Computed values

Co₄PdNi (P-6m2) | MS-B86bl | volume 11.5 Å³ per atom
InAl₃As₂P₂ (P3m1), -1% uniaxial strain along [11-20] | GFN1-xTB (tight binding) | volume 22.6 Å³ per atom
ordered TaW₀.₈Mo₀.₂ (P4/mmm), +1.5% uniaxial strain along [110] | DFT-PBEsol | volume 16.5 Å³ per atom
Ba₄Zr₃O₁₀ (I4/mmm) | DFT-r2SCAN | volume 15.7 Å³ per atom
Ba₆MoWO₁₂ (R-3), +2% biaxial strain in the (10-10) plane | PET-MAD-S 1.6 (machine-learned potential) | volume 18.7 Å³ per atom
LaAg7O12 (Im-3) | DFT-r2SCAN | volume 12.2 Å³ per atom
rhombohedral BiAlO₃, +2% biaxial strain in the (10-10) plane | DFT-r2SCAN | volume 11.4 Å³ per atom
cobalt distannide (I4/mcm), +1% uniaxial strain along [100] | DFT-PBEsol | volume 17.8 Å³ per atom [experiment: unstrained CoSn2 (I4/mcm): volume 18.42 Å³/atom (diffraction)]
Pt₈Sn (I4/mmm), +1.6% biaxial strain in the (110) plane | DFT-r2SCAN | volume 15.9 Å³ per atom
La2CrCu3P4 (P-4m2) | MS1 | volume 17.0 Å³ per atom
Zr₃PtNiAgAl₃ (P-6) | DFT-r2SCAN | volume 17.4 Å³ per atom
VSn2S4Se2 (Cm), spins ferromagnetic | rVV10 | volume 23.6 Å³ per atom
Pd6SbTe2 (I4mm), at 10 GPa | DFT-HSE06 | volume 17.6 Å³ per atom
FeSn₅ (I4/mcm) | HSE12 | volume 25.2 Å³ per atom
iron antimonate (I4₁md), spins ferromagnetic | DFT-PBEsol | volume 10.8 Å³ per atom
PuRu (Pm-3m), +0.8% uniaxial strain along [110] | DFT-PBEsol (remark: doubtful) | volume 18.3 Å³ per atom [experiment: unstrained PuRu (Pm-3m): volume 19.03 Å³/atom (diffraction)]